crystal, symmetry, system, theory, result, observed
MoSeTe, -, 2D form, r2SCAN, lowest optical phonon at the zone centre (negative if imaginary) 137.4 cm⁻¹, -
trigonal Sn3SSe2, P-3m1, at 4.5 GPa, PBEsol, lowest optical phonon at the zone centre (negative if imaginary) 72.52 cm⁻¹, -
anduoite (RuAs2), -, under uniaxial strain of +0.75% in the [010] direction, r2SCAN, lowest optical phonon at the zone centre (negative if imaginary) 134.3 cm⁻¹, -
HfZrNb2O8, P-4m2, -, SevenNet-0 (machine-learned potential), lowest optical phonon at the zone centre (negative if imaginary) 24.50 cm⁻¹, -
B1 NaF, -, under uniaxial strain of +1% in the [110] direction, vdW-DF-cx, lowest optical phonon at the zone centre (negative if imaginary) 231.9 cm⁻¹, -
CuZn2O3, C2, -, SevenNet-l3i5 (machine-learned potential), lowest optical phonon at the zone centre (negative if imaginary) 48.51 cm⁻¹, -
cubic Cr3GaN, Pm-3m, at the lattice parameters of Co3GaN, PBEsol, lowest optical phonon at the zone centre (negative if imaginary) 124.6 cm⁻¹, -
cubic KI, Pm-3m, biaxially strained by +0.8% in the (110) plane, PBEsol, lowest optical phonon at the zone centre (negative if imaginary) 69.31 cm⁻¹; mean electronic relative permittivity 3.376; long-wavelength refractive index (mean over directions) 1.837, "unstrained KI (Fm-3m): electronic permittivity = 2.7, refractive index = 1.6201 (at 10020 nm, 298 K)"
cubic TaMnCoAl, F-43m, -, SevenNet-0 (machine-learned potential), lowest optical phonon at the zone centre (negative if imaginary) 145.3 cm⁻¹, -
tetragonal SnO, -, biaxially strained by +3.6% in the (001) plane, r2SCAN+rVV10, lowest optical phonon at the zone centre (negative if imaginary) 106.4 cm⁻¹, -
tetragonal ordered In0.5Ga0.5N, P-4m2, biaxially strained by -3% in the (001) plane, SevenNet-0 (machine-learned potential), lowest optical phonon at the zone centre (negative if imaginary) 137.0 cm⁻¹, -
hexagonal close-packed Ti, -, under uniaxial strain of +0.75% in the [0001] direction, PBEsol, lowest optical phonon at the zone centre (negative if imaginary) 126.7 cm⁻¹, -
trigonal ordered Ge0.625Si0.375, P3m1, biaxially strained by +1% in the (0001) plane, PET-MAD-S 1.6 (machine-learned potential), lowest optical phonon at the zone centre (negative if imaginary) 58.32 cm⁻¹, -
tetragonal Sr2NbZrO6, P4/mmm, -, MACE-MPA-0 (machine-learned potential), lowest optical phonon at the zone centre (negative if imaginary) -80.51 cm⁻¹, -
zinc-blende InAs, -, biaxially strained by +1.5% in the (110) plane, r2SCAN, lowest optical phonon at the zone centre (negative if imaginary) 202.3 cm⁻¹, -
rutile TiO2, -, under uniaxial strain of +1.5% in the [110] direction, PBEsol, lowest optical phonon at the zone centre (negative if imaginary) -90.17 cm⁻¹; mean electronic relative permittivity 7.914; long-wavelength refractive index (mean over directions) 2.813, "unstrained TiO2 (rutile, P42/mnm): electronic permittivity = 7.37 (weighted mean over directions), refractive index = 2.9 (larger of the two principal indices)"